Compound & Symmetry & Case & Functional & Remark & Result & measured \\
\hline
monoclinic zinc diarsenide & - & - & DFT (PBE) & - & lattice constant a 9.378 Å; lattice constant b 7.803 Å; lattice constant c 8.148 Å; cell angle β 102.57 degrees & a = 9.287, b = 7.691, c = 8.01 Å (X-ray diffraction, on the paper's own axes) \\
pyrite FeS2 & Pa-3 & - & DFT (LDA) & - & volume 12 Å³/atom & volume 13.25 Å³/atom (diffraction) \\
zirconium dodecaboride & Fm$\bar{3}$m & - & DFT (LDA) & - & lattice constant a 7.309 Å & a = 7.408 Å \\
BaV$_{2}$O$_{5}$(SeO$_{3}$) & Pnma & - & PBE+D3 & - & volume 14 Å³/atom & volume 14.02 Å³/atom (296 K, diffraction) \\
FeB-type LaSi & Pnma & - & HSE06+D3 & - & net moment 0.0 μB/atom & - \\
bismuth tellurium iodide & P3m1 & - & DFT (PBE) & - & highest phonon at Γ with LO-TO splitting 147 cm⁻¹ & - \\
CsCuS$_{6}$ & P$\bar{1}$ & - & PBE0 & - & theoretical band gap 3.0 eV & band gap 2.2 eV \\
rhombohedral potassium iodate & - & - & DFT (r2SCAN) & - & cohesive energy 3.11 eV per atom & - \\
iron trigallide & P4$_{2}$/mnm & r2SCAN-optimized structure & B3LYP & - & theoretical least direct gap 1.93 eV & - \\
C15 GdFe2 & Fd-3m & - & RPBE & - & energy of formation -0.1 eV/atom & formation enthalpy -35 kJ/mol (at 298 K, by solution calorimetry) \\
HoAu$_{2}$ & I4/mmm & - & hybrid DFT (HSE06) & - & energy of formation -0.9 eV/atom & - \\
CdCl2-type CoCl2 & R-3m & on the r2SCAN+U+rVV10 structure & r²SCAN with its own U and V & - & spin moment of Co 2.74 μB & ordered moment 3.1 μB (rhombohedral, for Co, neutron diffraction) \\
covellite copper(II) sulphide & - & - & PET-OMATPES (a learned potential that was trained on r²SCAN), at its own relaxed structure and not DFT's & - & energy of formation -0.3 eV/atom & formation enthalpy -53.1 kJ/mol (298 K) \\
half-Heusler YNiSb & - & - & DFT (PBE) & - & volume 22 Å³/atom & volume 20.96 Å³/atom (diffraction) \\
orthorhombic perovskite samarium scandium oxide & - & - & hybrid DFT (HSE06) & - & volume 13 Å³/atom & volume 12.70 Å³/atom (diffraction) \\
MoPt2-type VPt$_{2}$ & - & - & revPBE & - & volume 15 Å³/atom & volume 14.39 Å³/atom (diffraction) \\
LB4 & I4$_{1}$cd & - & PBE+D3 & - & theoretical band gap 6.0 eV & optical gap 7.3 eV (absorption edge) \\
face-centered cubic elemental rhodium & - & - & optB88-vdW & - & elastic constant C33 408 GPa; elastic constant C44 178 GPa; elastic constant C66 178 GPa & C44 184.1 GPa (single crystal, 300 K) \\
Ba3ThSe7 & Imm2 & - & RPBE & - & energy of formation -1.6 eV/atom & - \\
LiCrGe$_{2}$O$_{6}$ & P2$_{1}$/c & - & vdW-DF2 & in its own antiferromagnetic order & net moment 0.0 μB/atom & - \\
inverse Heusler Fe2CoSi & F-43m & - & r²SCAN+D3 & - & lattice constant a 5.540 Å & a = 5.64 Å (polycrystal, 295 K, powder X-ray diffraction) \\
Sb2O3 & Fd-3m & - & MS2 & - & energy of formation -1.3 eV/atom & formation enthalpy -344.3 kcal/mol for Sb4O6 (senarmontite, 298 K) \\
K2Ce(PO4)2 & I41/amd & - & revPBE+D3 & - & energy of formation -2.5 eV/atom & - \\
Fe2P-type Pt$_{2}$Ge & - & - & SCAN & - & volume 15 Å³/atom & - \\